crystal	space group	case	functional	remark	result	measured
cubic SrTiO3	Pm-3m	-2% biaxial strain in the (001) plane	DFT-LDA	-	ρ 5.442 g cm⁻³; avg. NN distance r<sub>NN</sub> 2.061 Å; d<sub>min</sub>(O–first shell) 1.892 Å; maximum first-shell bond length around oxygen 1.954 Å; lattice strain Δd/d<sub>0</sub> of the (001) planes 1.227 %	unstrained SrTiO3 (isometric, Pm-3m): density 5.13 g/cm³ (single crystal)
CaAl<sub>2</sub>TiO<sub>6</sub> (calcium aluminum titanium oxide)	P4/mmm	-	rigid-ion Morse (force field)	-	V/N 10 A^3/atom	-
C<sub>2</sub>HfN<sub>3</sub>Nb<sub>4</sub>	R3m	-	GGA-PBE	doubtful: it includes the strain energy of another functional's geometry	enthalpy of formation -1.0 eV atom⁻¹	-
InGaAl4P6	C222	+0.75% [010] uniaxial strain	HSE06@PBE	-	calculated minimum vertical band gap 2.258 eV	-
low cristobalite (O<sub>2</sub>Si)	-	+3.38% shear strain between [110] and [001]	GGA-PBEsol	-	avg. NN distance r<sub>NN</sub> 1.619 Å; d<sub>min</sub>(Si–first shell) 1.616 Å; maximum first-shell bond length around silicon 1.625 Å	-
CuS (copper sulfide)	F-43m	-	GGA-PBEsol	-	V/N 17 A^3/atom	CuS (P63/mmc): volume 17.01 Å³/atom (diffraction)
MoTi<sub>2</sub>Cr<sub>2</sub>N<sub>5</sub> (molybdenum titanium chromium nitride)	R3m	-	GGA-PBE	-	density of electronic states g(E) within roughly 0.2 eV on either side of the Fermi level 0.353 states/eV per atom; spin polarisation in the vicinity of the Fermi level -26.79 %; maximum atom-resolved spin moment 2.408 μB	-
NaLiNb<sub>2</sub>O<sub>6</sub> (sodium lithium niobium oxide)	R3	+1.5% biaxial strain in the (0001) plane	GGA-PBE	-	V/N 12 A^3/atom	-
Al<sub>5</sub>BN<sub>5</sub>P	P3m1	+1.6% uniaxial strain along [0001]	HSE06@PBE	-	calculated minimum vertical band gap 2.249 eV	-
AgCl<sub>6</sub>Cs<sub>2</sub>In double perovskite	Fm-3m	-	GGA-PBEsol	-	lowest ω<sub>opt</sub>(Γ) (< 0 if imaginary) 35.28 cm^-1	-
PbSSeZn	P3m1	-	vdW-DF2	doubtful: the gap is so narrow that the bands may be inverted	m<sub>e</sub>* 0.12 m_e	-
RuIr intermetallic	Pm-3m	on the lattice of RuTa	GGA-PBE	doubtful	net magnetization 1.0 μ_B/atom	-